When rhombohedral In7Te10 [R32] (at 300 K) is calculated with r2SCAN+rVV10, the κ_lat is 0.57 W m-1 K-1, the isotopically pure lattice thermal conductivity is 0.57 W m-1 K-1, the κ_lat (grain size 100 nm) is 0.36 W m-1 K-1, the phonon thermal diffusivity Dph is 0.52 mm²/s, the CV is 1.11 MJ/(m³ K) and the heat-capacity-weighted anharmonic phonon linewidth as a percentage of frequency is 2.3.

We ran r2SCAN + SOC on conduction electrons in orthorhombic Ca3(BH4)3(BO3) [Cmc21] and found that its thermoelectric power (TEP) at 900 K with doping of 1e+18 per cubic centimetre is -638 μV K⁻¹, its thermoelectric power (TEP) at 900 K with doping of 1e+19 per cubic centimetre is -440 μV K⁻¹, its thermoelectric power (TEP) at 900 K with doping of 1e+20 per cubic centimetre is -248 μV K⁻¹ and its thermoelectric power (TEP) at 900 K with doping of 1e+21 per cubic centimetre is -89 μV K⁻¹.

When monoclinic BaTiO3 [P21/m] is calculated with r2SCAN meta-GGA (remark: without LO-TO splitting), the maximum zone-center phonon frequency (no LO-TO splitting) is 812 1/cm. When BaTiO3 (P4mm) is measured, the highest zone-centre phonon is 515 cm⁻¹ (single crystal, Raman).

We ran HSE06 hybrid DFT on tetragonal AcOBr [P4/nmm] and found that its ε∞ is 3.98, its n is 1.99, its optical birefringence is 0.036, its sub-bandgap reflectance is 0.110 and its electronic polarizability is 8.39 Å³ per formula unit.

We ran r2SCAN+U and HSE06 on Zr11VO24 [P1] (remark: signs depend on the cell's orientation) and found that its piezoelectric tensor component e31 is 0.10 C/m2, its piezoelectric tensor component e32 is -0.13 C/m2, its piezoelectric tensor component e33 is 0.41 C/m2, its piezoelectric tensor component e34 is -0.03 C/m2, its piezoelectric tensor component e35 is 0.01 C/m2 and its piezoelectric tensor component e36 is 0.05 C/m2.

When electrons in Mg6Se5S [C2/m] is calculated with r2SCAN + SOC, the thermoelectric power (TEP) at 900 K with doping of 1e+18 per cubic centimetre is -587 μV K⁻¹, the thermoelectric power (TEP) at 900 K with doping of 1e+19 per cubic centimetre is -389 μV K⁻¹, the thermoelectric power (TEP) at 900 K with doping of 1e+20 per cubic centimetre is -201 μV K⁻¹ and the thermoelectric power (TEP) at 900 K with doping of 1e+21 per cubic centimetre is -62 μV K⁻¹.

We ran r2SCAN + SOC on conduction electrons in triclinic C12H12F4O8Zn [P-1] and found that its peak τ-scaled power factor σS²/τ at 300 K is 5.7 ×10¹⁰ W/(m K² s), its peak τ-scaled power factor σS²/τ at 600 K is 6.5 ×10¹⁰ W/(m K² s) and its peak τ-scaled power factor σS²/τ at 900 K is 5.7 ×10¹⁰ W/(m K² s).

When RhSeF [P3m1] is calculated with r2SCAN+rVV10, the one-dimensional r.m.s. amplitude of vibration of rhodium atoms at 0 K is 0.035 Å, the one-dimensional r.m.s. amplitude of vibration of selenium atoms at 0 K is 0.038 Å and the one-dimensional r.m.s. amplitude of vibration of fluorine atoms at 0 K is 0.064 Å.

When orthorhombic BaReH9 [Cmcm] is calculated with r2SCAN meta-GGA, the F_vib(50 K) is 179 meV per atom, the F_vib(100 K) is 177 meV per atom, the F_vib(200 K) is 170 meV per atom, the F_vib(298 K) is 158 meV per atom, the F_vib(600 K) is 103 meV per atom and the F_vib(1000 K) is -8 meV per atom.

When TlV3O6(SeO3)2 [P63] is calculated with r2SCAN meta-GGA, the ε∞ is 4.51, the ionic dielectric constant is 9.89, the n is 2.12, the optical birefringence is 0.308, the sub-bandgap reflectance is 0.129 and the electronic polarizability is 32.6 Å³ per formula unit.

We ran HSE06 + SOC on conduction electrons in monoclinic RhSnTe [P21/c] and found that its thermoelectric power (TEP) at 600 K with doping of 1e+18 per cubic centimetre is -442 μV K⁻¹, its thermoelectric power (TEP) at 600 K with doping of 1e+19 per cubic centimetre is -444 μV K⁻¹, its thermoelectric power (TEP) at 600 K with doping of 1e+20 per cubic centimetre is -261 μV K⁻¹ and its thermoelectric power (TEP) at 600 K with doping of 1e+21 per cubic centimetre is -104 μV K⁻¹.

We ran r2SCAN meta-GGA on Sr2NbWN5 [Cmc21] (at 600 K) and found that its phonon frequency below which 50% of the heat is carried is 65 1/cm and its phonon frequency below which 90% of the heat is carried is 202 1/cm.

We ran r2SCAN meta-GGA on hexagonal Dy3FeGaS7 [P63] and found that its one-dimensional r.m.s. amplitude of vibration of dysprosium atoms at 0 K is 0.036 Å, its one-dimensional r.m.s. amplitude of vibration of iron atoms at 0 K is 0.051 Å, its one-dimensional r.m.s. amplitude of vibration of gallium atoms at 0 K is 0.042 Å and its one-dimensional r.m.s. amplitude of vibration of sulfur atoms at 0 K is 0.050 Å.

When orthorhombic ordered Ba1.5Ca0.5Sn [Ibam] (at 300 K) is calculated with r2SCAN meta-GGA, the cubic anharmonicity of the forces at classical thermal amplitudes as a percentage of the harmonic term is 20, the four-phonon scattering as a percentage of all scattering of heat-carrying phonons is 10 and the tunnelling contribution as a percentage of thermal conductivity is 11.

When conduction electrons in monoclinic TlAgV2O6 [C2/c] is calculated with HSE06 + SOC (remark: The electrons are so heavy that they may hop rather than move in bands, which the calculation assumes), the thermoelectric power (TEP) at 900 K with doping of 1e+18 per cubic centimetre is -857 μV K⁻¹, the thermoelectric power (TEP) at 900 K with doping of 1e+19 per cubic centimetre is -659 μV K⁻¹, the thermoelectric power (TEP) at 900 K with doping of 1e+20 per cubic centimetre is -460 μV K⁻¹ and the thermoelectric power (TEP) at 900 K with doping of 1e+21 per cubic centimetre is -262 μV K⁻¹.

When tetragonal Hf2TiPt4Sb4 [I-42m] is calculated with r2SCAN + SOC (remark: The undoped crystal's own electrons and holes change the coefficient by 10 μV/K or more up to 10¹⁸ per cm³ at 900 K, and the second set's often at heavier doping and lower temperature too. Those values hang on the gap, and on giving electrons and holes the same relaxation time. HSE06 gives these bands a gap of 1.19 eV), the a-axis Seebeck coefficient αa (undoped, T = 600 K) is 77 μV K⁻¹, the a-axis Seebeck coefficient αa (undoped, T = 900 K) is 100 μV K⁻¹, the Sc (undoped, 600 K) is -27 μV K⁻¹ and the Sc (undoped, 900 K) is 178 μV K⁻¹.